With HSE06, we obtain for the N_O defect (site 3 of 8) in Y2TaNbO8 [P1] (1 in 24) (remark: doubtful) a calculated widest gap near the Fermi level of 2.368 eV.
Calculations on InGa2Al3As6 [Pmm2] with SOGGA yield a calculated widest gap near the Fermi level of 0.758 eV and a calculated gap between filled and empty levels of 0.758 eV.
With HSE06, we obtain for the neutral V_S defect (site 5 of 5) in CdZn5S5Se [Cm] (36-atom cell) a calculated widest gap near the Fermi level of 2.486 eV and a calculated gap between filled and empty levels of 2.486 eV.
With vdW-DF3-opt2, we obtain for wurtzite ZnO [P63mc] a calculated widest gap near the Fermi level of 0.693 eV and a calculated gap between filled and empty levels of 0.693 eV. Experimentally, ZnO (P63mc) has a band gap of 3.44 eV (wurtzite, single crystal, 10 K, photoluminescence).
With DD-r2SCANH, we obtain for La2LuScO6 [P-6m2] a calculated widest gap near the Fermi level of 5.921 eV and a calculated gap between filled and empty levels of 5.921 eV.
With HSE06, we obtain for a neutral Ga vacancy (site 1 of 3) in Ga6PAs5 [P-4m2] (24-atom cell) a calculated widest gap near the Fermi level of 1.186 eV and a calculated gap between filled and empty levels of 0.000 eV.
Calculations on Mo2S3Te [P2/m] with HSE03 yield a calculated widest gap near the Fermi level of 0.822 eV and a calculated gap between filled and empty levels of 0.822 eV.
Calculations on the neutral O_i defect in ordered Zr0.2Ti0.8S2 [P-3m1] (45-atom cell) with HSE06+D3(BJ) yield a calculated widest gap near the Fermi level of 0.454 eV and a calculated gap between filled and empty levels of 0.454 eV.
With HISS, we obtain for the P_S defect (next to 2 Ag and 2 Ga) in AgGa2S3I [Cm] (1 in 15) a calculated widest gap near the Fermi level of 1.436 eV, a calculated gap between filled and empty levels of 1.436 eV, a net spin moment of the cell of 1 μB and a largest spin moment on one atom of 0.397 μB.
Calculations on a neutral Hg-on-Cd antisite in CdHgZn2S4 [I-4] (32-atom cell) with DD-PBE0 yield a calculated widest gap near the Fermi level of 1.800 eV and a calculated gap between filled and empty levels of 1.800 eV.
Calculations on ordered GaP0.875As0.125 [Fmm2] with TPSSh yield a calculated widest gap near the Fermi level of 2.100 eV and a calculated gap between filled and empty levels of 2.100 eV.
With r²SCAN, we obtain for the Sn_Bi defect in KLi6BiO6 [R-3m] (1 in 4) a calculated widest gap near the Fermi level of 2.369 eV and a calculated gap between filled and empty levels of 0.000 eV.
Calculations on In substituting for Ga (next to 1 As and 3 P) in Ga3P2As [P63mc] (1 in 24) with r2SCAN+D3(BJ)-ATM yield a calculated widest gap near the Fermi level of 1.360 eV and a calculated gap between filled and empty levels of 1.360 eV.
Calculations on SrH2O2 [Pnma] with HISS yield a calculated widest gap near the Fermi level of 6.795 eV and a calculated gap between filled and empty levels of 6.795 eV.
With HSE06, we obtain for the Te_I defect (site 2 of 2) in K2ScTlI6 [R3] (1 in 24) a calculated widest gap near the Fermi level of 1.505 eV, a calculated gap between filled and empty levels of 1.402 eV, a net spin moment of the cell of 1 μB and a largest spin moment on one atom of 0.535 μB.
Calculations on the Se_Te defect (next to 1 Ba, 2 Ca and 3 Sr) in BaSr2CaTe4 [P2/m] (1 in 16) with PBEsol yield a calculated widest gap near the Fermi level of 1.458 eV and a calculated gap between filled and empty levels of 1.458 eV.
Calculations on Na2CdBr4 [Cmmm] with HSE06 yield a calculated widest gap near the Fermi level of 4.370 eV and a calculated gap between filled and empty levels of 4.370 eV.
With PBEsol, we obtain for MgCd3SeTe3 [Pmm2] a calculated widest gap near the Fermi level of 0.845 eV and a calculated gap between filled and empty levels of 0.845 eV.
Calculations on N substituting for O (next to 3 Ge) in TiGeO4 [Pmmm] (3.12% N) with HSEsol yield a calculated widest gap near the Fermi level of 3.018 eV, a calculated gap between filled and empty levels of 3.018 eV, a net spin moment of the cell of 1 μB and a largest spin moment on one atom of 0.746 μB.
With HSE06, we obtain for a neutral Sb-on-Ga antisite (site 4 of 4) in Ga4AlPSb4 [Imm2] (30-atom cell) a calculated widest gap near the Fermi level of 0.608 eV and a calculated gap between filled and empty levels of 0.608 eV.
With HSE06+D3(BJ), we obtain for a neutral O vacancy (5-fold site) in MgSnO2 [Aem2] (32-atom cell) a calculated widest gap near the Fermi level of 1.275 eV and a calculated gap between filled and empty levels of 1.275 eV.
With HSE06, we obtain for the Ru_In defect in wolframite-type InVO4 [P2/c] (1 in 8) (remark: doubtful) a calculated widest gap near the Fermi level of 1.931 eV.
With HSE06, we obtain for ZnAl2Te4 [I-4] a calculated widest gap near the Fermi level of 2.549 eV and a calculated gap between filled and empty levels of 2.549 eV.
With r²SCAN, we obtain for Ca2VN3 [Cmc2_1] a calculated widest gap near the Fermi level of 2.114 eV and a calculated gap between filled and empty levels of 2.114 eV.
With r²SCAN, we obtain for the Bi_Sn defect (site 1 of 3) in ordered Sn0.375Si0.625 [Pm] (1 in 12) a calculated widest gap near the Fermi level of 0.281 eV and a calculated gap between filled and empty levels of 0.000 eV.
With DD-r2SCANH, we obtain for chalcopyrite CuAlSe2 [I-42d] a calculated widest gap near the Fermi level of 2.498 eV and a calculated gap between filled and empty levels of 2.498 eV. As measured, CuAlSe2 (I-42d) has a band gap of 2.67 eV (direct).
Calculations on beta-FeSi2 with WC yield a calculated widest gap near the Fermi level of 0.771 eV and a calculated gap between filled and empty levels of 0.771 eV. When it is measured, the band gap is 0.85 eV (β, direct).
With revTPSS, we obtain for the Zr_Sr defect in cubic perovskite SrTiO3 (12.5% Zr) (remark: doubtful: the moment doesn't fit the electron count, so bands are partly filled on this k-mesh) a calculated widest gap near the Fermi level of 2.202 eV and a calculated gap between filled and empty levels of 0.000 eV. As measured, undoped SrTiO3 (Pm-3m) has a band gap of 3.2 eV (bulk).
Calculations on SrCu2O4 [I4_1/a] with r²SCAN yield a calculated widest gap near the Fermi level of 1.027 eV and a calculated gap between filled and empty levels of 1.027 eV.
Calculations on a sheet of Te2As2Se with HISS yield a calculated widest gap near the Fermi level of 1.426 eV and a calculated gap between filled and empty levels of 1.426 eV.
Calculations on a neutral Al-on-Ga antisite in In2GaAlSb4 [P-4m2] (32-atom cell) with RS-DDH yield a calculated widest gap near the Fermi level of 0.568 eV and a calculated gap between filled and empty levels of 0.568 eV.
With GFN1-xTB (tight binding), we obtain for a sheet of ordered PtS0.5Se1.5 a calculated widest gap near the Fermi level of 1.036 eV and a calculated gap between filled and empty levels of 1.036 eV.